CdZn2Se3 (space group P3m1, trigonal), at 4.5 GPa; Stillinger-Weber (force field) (remark: without LO-TO splitting); highest Γ-point phonon frequency: 346 cm-1
Sn2PbSi (space group P-6m2, hexagonal), -3% uniaxial strain along [0001]; PBEsol (remark: without LO-TO splitting); highest Γ-point phonon frequency: 412 cm-1
Sc2InN3 (space group P-3m1, trigonal), +0.5% uniaxial strain along [0001]; PBEsol (remark: without LO-TO splitting); highest Γ-point phonon frequency: 613 cm-1
In2Ga5AlP8 (space group P3m1, trigonal); PBEsol (remark: without LO-TO splitting); highest Γ-point phonon frequency: 444 cm-1
4H-Ag (space group P63/mmc), -1.2% uniaxial strain along [11-20]; LDA (remark: without LO-TO splitting); highest Γ-point phonon frequency: 211 cm-1
Al5N2P2Sb (space group R3m); PBEsol (remark: without LO-TO splitting); highest Γ-point phonon frequency: 696 cm-1
NaLi2AgI4 (space group I-42m, tetragonal), -4.5% uniaxial strain along [110]; r2SCAN (remark: without LO-TO splitting); highest Γ-point phonon frequency: 289 cm-1
MgCd2HgTe4 (space group P-42m, tetragonal), at 2 GPa; HSE06 (remark: without LO-TO splitting); highest Γ-point phonon frequency: 265 cm-1
CaBe2As2 (space group P-3m1, trigonal); LDA (remark: without LO-TO splitting); highest Γ-point phonon frequency: 474 cm-1
NbTaC (space group P21/m, monoclinic); PBEsol (remark: without LO-TO splitting); highest Γ-point phonon frequency: 672 cm-1
CsK2I3 (space group P-3m1, trigonal); HSE06 (remark: without LO-TO splitting); highest Γ-point phonon frequency: 119 cm-1
RbCdLaF6 (space group P312, trigonal); r2SCAN (remark: without LO-TO splitting); highest Γ-point phonon frequency: 420 cm-1
Al5P3Sb2 (space group R3m), -1.5% biaxial strain in the (10-10) plane; PBEsol (remark: without LO-TO splitting); highest Γ-point phonon frequency: 441 cm-1
RuAu3 (space group Cmmm, orthorhombic); PBEsol (remark: without LO-TO splitting); highest Γ-point phonon frequency: 177 cm-1
HfSSe (space group P21/m, monoclinic); r²SCAN+rVV10 (remark: without LO-TO splitting); highest Γ-point phonon frequency: 313 cm-1
ZnGa2S4 (zinc thiogallate) (space group P-42m, tetragonal); LDA (remark: without LO-TO splitting); highest Γ-point phonon frequency: 357 cm-1
ScPd2Zn2 (space group P-3m1, trigonal); PET-OMAD-S (machine-learned potential) (remark: without LO-TO splitting); highest Γ-point phonon frequency: 240 cm-1
GaInAsSb (space group P3m1, trigonal); r2SCAN (remark: without LO-TO splitting); highest Γ-point phonon frequency: 254 cm-1
Hf3Au6Zn2Ga (space group Immm); MACE-MPA-0 (machine-learned potential) (remark: without LO-TO splitting); highest Γ-point phonon frequency: 149 cm-1
Mn2VAl3 (space group P4/mmm, tetragonal); r2SCAN (remark: without LO-TO splitting); highest Γ-point phonon frequency: 337 cm-1
Ga2B2P3Sb (space group R3m, rhombohedral); r2SCAN (remark: without LO-TO splitting); highest Γ-point phonon frequency: 752 cm-1
o-MAX TiMo2AlC2; PET-OMAD-S (machine-learned potential) (remark: without LO-TO splitting); highest Γ-point phonon frequency: 704 cm-1; vs expt.: highest zone-centre phonon 704.2 cm⁻¹ (powder, Raman)
Rb2Ca2SbBi (space group P4mm, tetragonal); HSE06 (remark: without LO-TO splitting); highest Γ-point phonon frequency: 192 cm-1
CaAl2Se4 (space group Cccm, orthorhombic); PBEsol (remark: without LO-TO splitting); highest Γ-point phonon frequency: 425 cm-1
HfV3N4 (space group I4/mmm, tetragonal); GFN1-xTB (tight binding) (remark: without LO-TO splitting); highest Γ-point phonon frequency: 634 cm-1
Cu2GeSe2Te (space group Imm2, orthorhombic); PBEsol (remark: without LO-TO splitting); highest Γ-point phonon frequency: 258 cm-1
ScO2 (scandium dioxide) (space group C2/m, monoclinic); HSE06 (remark: without LO-TO splitting); highest Γ-point phonon frequency: 1044 cm-1
Sc2Cl2I3Br (space group P1, triclinic); rVV10 (remark: without LO-TO splitting); highest Γ-point phonon frequency: 296 cm-1
Sc2TaRu3Si3 (space group Amm2, orthorhombic); PET-MAD-S 1.6 (machine-learned potential) (remark: without LO-TO splitting); highest Γ-point phonon frequency: 393 cm-1
CS2 (space group Pa-3); MACE-MPA-0+D3(BJ) (machine-learned potential) (remark: without LO-TO splitting); highest Γ-point phonon frequency: 1528 cm-1; vs expt.: CS2 (Cmce): highest zone-centre phonon 1530 cm⁻¹ (ATR infrared)
SbOBr (antimony oxybromide) (space group P4/nmm, tetragonal); PBEsol (remark: without LO-TO splitting); highest Γ-point phonon frequency: 472 cm-1
MgBeSe2 (space group Cm); PBEsol (remark: without LO-TO splitting); highest Γ-point phonon frequency: 507 cm-1